[r²SCAN] NpPtGa₅ (space group No. 123): Np 6d electron count per atom (filled states) = 3.0, E_F-referenced center of mass of the occupied Np 6d partial DOS = -3.53 eV, Np 5f electron count per atom (filled states) = 4.1, E_F-referenced center of mass of the occupied Np 5f partial DOS = -1.10 eV, Pt 5d electron count per atom (filled states) = 8.8, E_F-referenced center of mass of the occupied Pt 5d partial DOS = -4.56 eV
[HSE06] ScHf₄N₅ (space group No. 166): calculated energy band gap = 0.00 eV
[r²SCAN] Sc₃Pd₂Al₇ (space group No. 166): average Bader charge of Sc = 1.47 e, average Bader charge of Pd = -2.70 e, average Bader charge of Al = 0.14 e
[r²SCAN] Ti₃PdN (space group No. 221): bare Drude plasma energy = 3.39 eV, lowest volume plasmon energy E_p = 13.36 eV, −ε_1/ε_2 at 633 nm = 0.05, solar absorptivity of the opaque material = 46 %, visible transmittance T_vis at a film thickness of 10 nm = 21 %, avg. Im ε_inter for λ from 800 to 2500 nm = 26
[r2SCAN+rVV10] K₃Na₃CaI₈ (space group No. 166): K 3p electron count per atom (filled states) = 6.0, VBM-referenced center of mass of the occupied K 3p partial DOS = -12.46 eV, I 5p electron count per atom (filled states) = 5.7, VBM-referenced center of mass of the occupied I 5p partial DOS = -0.86 eV
[r2SCAN+rVV10] C9H16N2O4S (space group P21): formation enthalpy = -0.36 eV atom⁻¹
[r2SCAN+rVV10] Rb2PdBr5 (space group P4/mmm): magnetization M = 0.00 μB per atom
[r2SCAN+U] Cs2NaFeF6 (space group Fm-3m): volume = 16.6 A^3/atom [lab value: volume = 16.68 Å³/atom (diffraction)]